Simulation summary

Compound & Space group & Theory & Cell volume per atom [Å^3/atom] & experiment \\
\hline
SrPt4Bi12 & Im-3 & r2SCAN+rVV10 & 28.8 & - \\
tetragonal Al4 Co1 Gd2 Ge2 & I4/mmm & DFT-r2SCAN & 18.5 & - \\
tetragonal iron monoaluminide (FeAl) & P4/mmm & DFT-r2SCAN & 12.6 & FeAl (Pm-3m): volume 12.32 Å³/atom (diffraction) \\
orthorhombic B1 Be1 Mo1 W1 & Amm2 & DFT-r2SCAN & 10.8 & - \\
hexagonal Cu6 Ga4 Sr1 & P-6m2 & DFT-r2SCAN & 15.4 & - \\
ZrCu5Al7 & Imm2 & DFT-r2SCAN & 14.1 & - \\
hexagonal B2 K3 Nb3 O12 & P-62m & DFT-r2SCAN & 13.2 & volume 13.29 Å³/atom (diffraction) \\
rhombohedral Ir1 Rb1 S2 & R3m & DFT-r2SCAN & 21.2 & - \\
monoclinic In4 Sr3 Zn2 & C2/m & DFT-r2SCAN & 28.6 & - \\
trigonal Am1 F6 Li2 & P-31m & DFT-r2SCAN & 11.8 & - \\
monoclinic Ce2 Cr1 K2 Se6 & C2/m & r2SCAN+rVV10 & 30.0 & - \\
trigonal ordered CdTe0.5S0.5 & P3m1 & r2SCAN+rVV10 & 29.6 & - \\
orthorhombic Be1 K1 Lu1 Te3 & Cmcm & r2SCAN+rVV10 & 30.5 & - \\
triclinic C15H15NO2 & P-1 & r2SCAN+rVV10 & 8.5 & - \\
C4H12F2Ga2N2O8P2 & P-1 & r2SCAN+rVV10 & 8.4 & volume 8.72 Å³/atom (293 K, diffraction) \\
triclinic Ca1 Mo6 S4 Se4 & P1 & DFT-r2SCAN & 20.1 & - \\
monoclinic Ce1 O4 Rb2 Sr1 & P2/m & DFT-r2SCAN & 18.8 & - \\
K2GeSi6O15 & Cc & DFT-r2SCAN & 13.3 & volume 13.29 Å³/atom (diffraction) \\
monoclinic Na3 O6 Tc2 & C2/m & DFT-r2SCAN & 12.3 & - \\
PuHCl6 & C2/c & r2SCAN+rVV10 & 28.1 & - \\
monoclinic Al2 Sc3 Zn2 & C2/m & DFT-r2SCAN & 18.2 & - \\
triclinic Ga1 Ir2 Ni6 & P-1 & DFT-r2SCAN & 11.8 & - \\
hexagonal Br4 H2 Tm1 Y1 & P-6m2 & r2SCAN+rVV10 & 21.6 & - \\
monoclinic Cs2 S8 U3 & C2/m & r2SCAN+rVV10 & 33.9 & - \\
tetragonal Mg2 Pt9 Sb1 & P4/mmm & DFT-r2SCAN & 15.6 & - \\
tetragonal As4 Cu1 Ni3 Sr2 & P-4m2 & DFT-r2SCAN & 17.5 & - \\
perovskite-type YRh3B & Pm-3m & DFT-r2SCAN & 14.6 & volume 14.44 Å³/atom (diffraction) \\
triclinic C10H12Br8MnN6 & P-1 & r2SCAN+rVV10 & 15.0 & - \\
trigonal Br9 Cu2 Pd1 Rb3 & P-3m1 & r2SCAN+rVV10 & 27.0 & - \\
rhombohedral Co1 F8 Rb3 Tl3 & R-3m & r2SCAN+U & 21.7 & - \\
orthorhombic ordered YAs0.25P0.75 & Cmmm & DFT-r2SCAN & 23.4 & - \\
Hf4Al3 & P6/mmm & DFT-r2SCAN & 19.1 & - \\